RbKH4N2 (Pm) was studied in PET-OMat-S (machine-learned potential), where its volume equals 15.0 Å³/atom.

Within optB88-vdW, SnPbSr2O6 (C2/m) is found to have a volume of 14.8 Å³/atom.

Ga2NAs (Cm) was studied in r2SCAN meta-GGA, where its volume equals 16.5 Å³/atom.

Within MACE-MPA-0 (machine-learned potential), SnInAu (Cm) (+2% (001) biaxial strain) is found to have a volume of 26.0 Å³/atom.

ZnSiBi2 (R3m) was studied in GGA-PBE, where its volume equals 31.9 Å³/atom.

Pd2CaGe2 (I4/mmm) (at 8 GPa) was studied in SevenNet-0 (machine-learned potential), where its volume equals 17.8 Å³/atom.

Within PET-OMat-S (machine-learned potential), AlB3N2P2 (P3m1) (at 1 GPa) is found to have a volume of 9.9 Å³/atom.

Within GGA-PBE, TiHfSi2 (P21/m) is found to have a volume of 16.1 Å³/atom.

Within PBE+D3, CaC2-type BaO2 is found to have a volume of 16.8 Å³/atom. When it is measured, the volume is 16.52 Å³/atom (diffraction).

Within PET-OMAD-S+D3(BJ) (machine-learned potential), YSc2N3 (P-3m1) (+0.8% uniaxial strain along [1-100]) is found to have a volume of 11.9 Å³/atom.

ZrMoN2 (P-6m2) was studied in PET-MAD-S 1.6 (machine-learned potential), where its volume equals 10.8 Å³/atom.

Within GGA-PBE, sphalerite ZnSe (-1% (111) biaxial strain) is found to have a volume of 23.3 Å³/atom. Measurements on unstrained ZnSe (F-43m) find a volume of 22.76 Å³/atom (diffraction).

Within r2SCAN meta-GGA, TiZr2GeO8 (Cm) (at 5 GPa) is found to have a volume of 12.8 Å³/atom.

Within GGA-PBE, PtAuIn4 (R-3m) is found to have a volume of 23.8 Å³/atom.

Within GGA-PBE, Bi3Tl2LiSe6 (C2/m) is found to have a volume of 28.9 Å³/atom.

Ge3Si (C2/m) (-1.6% biaxial strain in the (100) plane) was studied in PET-OMAD-S (machine-learned potential), where its volume equals 21.5 Å³/atom.